DFT results

When the Nb-W-Mo compound NbW5Mo2 (I4/mmm) is calculated with HSE06, the theoretical energy gap is 0.00 eV.
When delta-Al3Ni2 (P-3m1) (+2.25% shear strain between [0001] and [11-20]) is calculated with MEAM (force field), the lowest zone-center optical phonon frequency (negative if imaginary) is 201.0 cm⁻¹.
When InS (Pnnm) (-1% biaxial strain in the (100) plane) is calculated with r2SCAN (remark: without LO-TO splitting), the highest phonon wavenumber at q = 0 (without LO–TO splitting) is 343 cm⁻¹. In experiments on unstrained InS (Pnnm), the highest zone-centre phonon is 317.6 cm⁻¹ (single crystal, 300 K, Raman scattering).
We ran PBEsol on diindium pentatelluride (I4/m) (-1.5% biaxial strain in the (001) plane) (remark: without LO-TO splitting) and found that its highest phonon wavenumber at q = 0 (without LO–TO splitting) is 188 cm⁻¹.
We ran N12-SX on LiBaP (P63/mmc) and found that its theoretical energy gap is 1.68 eV.
We ran HSE06 on ZrSn2CuN (P4/mmm) and found that its mean atomic volume is 18.8 Å3/atom.
We ran r2SCAN on Cu2In2SSe3 (C2) (at 4 GPa) (remark: without LO-TO splitting) and found that its highest phonon wavenumber at q = 0 (without LO–TO splitting) is 318 cm⁻¹.
We ran RS-DDH on I6MgRbSb (P312) and found that its theoretical smallest direct gap is 3.868 eV.